At the DD-r2SCANH level, Ca2TiO4 in Pnma shows a computed energy gap of 7.35 eV.

At the r2SCAN+rVV10 level, zincblende manganese selenide in F-43m shows a computed energy gap of 2.12 eV. As measured, MnSe (F-43m) has a band gap of 3.4 eV (film).

At the HSE06 with spin-orbit coupling level, lautite (CuAsS) shows a computed energy gap of 0.57 eV.

At the HSE06 level, NaI3Br3 in P-1 shows a computed energy gap of 1.93 eV.

According to r2SCAN+rVV10, K4BeAs2 in R-3m has a computed energy gap of 1.31 eV.

At the DD-r2SCANH with spin-orbit coupling level, Ba2HOI in Cmme shows a computed energy gap of 5.40 eV.

According to HSE06, CaHg2B6O12 in P-1 has a computed energy gap of 5.00 eV.

At the r2SCAN level, BaPdSb in P6_3/mmc shows a computed energy gap of 0.00 eV.

According to r2SCAN+rVV10, ScCuCdP2 in P3m1 has a computed energy gap of 0.00 eV.

At the HSE06 level, RaPbF4 in Cm shows a computed energy gap of 5.92 eV.

At the HSE06 level, CaAgAs in P-62m shows a computed energy gap of 0.00 eV.

At the vdW-DF3-opt2 level, CaGaBr3 in R-3 shows a computed energy gap of 3.15 eV.